DFT results

Ag1 Au1 Mg1 Zr1 [F-43m]
functional: PET-OMAD-S (machine-learned potential)
volume: 18.3 Å³/atom

Na2NiO2 [P-3m1]
functional: DFT (PBEsol)
volume: 13.6 Å³/atom
experiment: Na2NiO2 (Cmc21): volume 11.84 Å³/atom (diffraction)

CaCo3ZnAl [P2/m]
functional: r2SCAN+rVV10
volume: 15.0 Å³/atom

AuAlS2 [R-3m]
functional: r2SCAN+D4
volume: 19.1 Å³/atom

SnSi2Ge3 [P3m1], -1% biaxial strain in the (0001) plane
functional: DFT (PBEsol)
volume: 23.2 Å³/atom

ZrTiCo2Cu2In2 [P-4m2], -1.6% biaxial strain in the (110) plane
functional: DFT (PBEsol)
volume: 14.6 Å³/atom

Sb1 Te5 [P2/m], +1% (001) biaxial strain
functional: DFT (PBEsol)
volume: 31.4 Å³/atom

Co3 V2 [I4/mmm], pressure: 4 GPa
functional: DFT (PBEsol)
volume: 10.9 Å³/atom

Ca4 Ge1 O8 Sr2 [I4/mmm]
functional: DFT (PBEsol)
volume: 14.7 Å³/atom

ZrSi2C3 [Imm2], -1.2% biaxial strain in the (100) plane
functional: PET-MAD-S 1.6 (machine-learned potential)
volume: 11.9 Å³/atom

Fe1 S1 [P4/nmm]
functional: HSE06+D3(BJ)
volume: 14.7 Å³/atom
experiment: volume 16.98 Å³/atom (diffraction)

Zn3Se2Te [Imm2]
functional: Stillinger-Weber (force field)
volume: 24.7 Å³/atom

Zn2Cd3S2Te3 [Imm2]
functional: DFT-LDA
volume: 26.8 Å³/atom

Hg3 Mg3 Se4 Te2 [P3m1]
functional: PET-OMat-S (machine-learned potential)
volume: 30.9 Å³/atom

C3 Ca2 Sc1 [Immm]
functional: DFT (PBEsol)
volume: 16.2 Å³/atom

rock-salt BaO [Fm-3m]
functional: PET-OMAD-S+D3(BJ) (machine-learned potential)
volume: 20.3 Å³/atom